DFT results

* β-FeSO$_{4}$: vdW-DF-cx spin moment of iron 3.30 μB; vs experiment: FeSO4 (orthorhombic, Cmcm): ordered moment 4.1 μB (for Fe, 4.2 K)
* Fe$_{2}$B$_{2}$O$_{5}$ in P-1: vdW-DF2 spin moment of iron 3.30 μB
* FeTe$_{2}$O$_{5}$Br in P2$_{1}$/c: PBE+D3 (remark: D3 may have made this false) spin moment of iron 3.64 μB; vs experiment: ordered moment 4.02 μB (single crystal, for Fe, amplitude of incommensurate modulated moment, combined 1.8 K and 5 K data, neutron diffraction)
* perovskite YFeO$_{3}$: PBE+D3 spin moment of iron 3.51 μB
* PbFeO(BO$_{3}$) in Pnma: revTPSS spin moment of iron 3.61 μB
* Fe$_{2}$SiO$_{4}$ in Pnma: LAK spin moment of iron 3.48 μB; vs experiment: ordered moment 4 μB (for Fe, 4.2 K, Fe I site)
* inverse Heusler Fe$_{2}$CoGa: vdW-DF2 spin moment of iron 2.56 μB, spin moment of cobalt 1.17 μB
* inverse spinel Fe$_{2}$TiO$_{4}$ in Imma: rev-vdW-DF2 spin moment of iron 3.14 μB; vs experiment: Fe2TiO4 (phase not stated): ordered moment 4.2 μB (for Fe, 4.2 K)
* KFeO$_{2}$ in Pbca: BLYP spin moment of iron 3.22 μB; vs experiment: ordered moment 3.91 μB (for Fe)
* Ca$_{3}$Fe$_{2}$Si$_{3}$O$_{12}$ in Ia-3d: vdW-DF3-opt2 spin moment of iron 3.83 μB
* ferberite (FeWO$_{4}$): r2SCAN+rVV10 spin moment of iron 3.37 μB; vs experiment: ordered moment 4.75 μB (for Fe, 30 K, neutron powder diffraction)
* orthorhombic CuFe$_{2}$S$_{3}$: vdW-DF2 spin moment of iron 2.91 μB; vs experiment: ordered moment 3.2 μB (orthorhombic cubanite, single crystal, for Fe, neutron diffraction)
* La$_{4}$FeSb$_{2}$Se$_{10}$ in Pbcm: r2SCAN+rVV10 spin moment of iron 3.24 μB
* B20 FeGe: optB88-vdW spin moment of iron 1.14 μB; vs experiment: ordered moment 1 μB (cubic B20, for Fe, quoted from earlier work)
* orthorhombic LaFeO$_{3}$: r2SCAN0 spin moment of iron 4.05 μB; vs experiment: ordered moment 4.6 μB (orthorhombic perovskite, for Fe)
* delafossite CuFeO$_{2}$ in R-3m: BLYP spin moment of iron 3.59 μB; vs experiment: ordered moment 4.4 μB (for Fe, by neutron diffraction)
* L21 Fe$_{2}$VSn: DFT (LDA) spin moment of iron 0.95 μB, spin moment of vanadium 0.00 μB
* Fe3Al2Si4 in Cmcm: revTPSS spin moment of iron 0.00 μB
* rutile FeF$_{2}$: HSE06+D3 (remark: D3 may have made this false) spin moment of iron 3.44 μB; vs experiment: ordered moment 4 μB (for Fe, 23 K)
* filled skutterudite PrFe$_{4}$P$_{12}$: optB86b-vdW (remark: 4f moments left out) spin moment of iron 0.00 μB
* FeV2O4 in Fd-3m: DFT-PBE spin moment of iron 3.11 μB, spin moment of vanadium 1.49 μB; vs experiment: ordered moment 0.85 μB (spinel, for V)
* orthorhombic FeSe$_{2}$: BEEF-vdW spin moment of iron 0.00 μB
* CaFe$_{4}$Sb$_{12}$ skutterudite: revPBE spin moment of iron 0.65 μB
* magnetite (Fe3O4) in Fd-3m: revPBE+D3 (remark: D3 may have made this false) spin moment of iron 3.41 μB; vs experiment: ordered moment 3.82 μB (for Fe, A site, polarized neutron diffraction)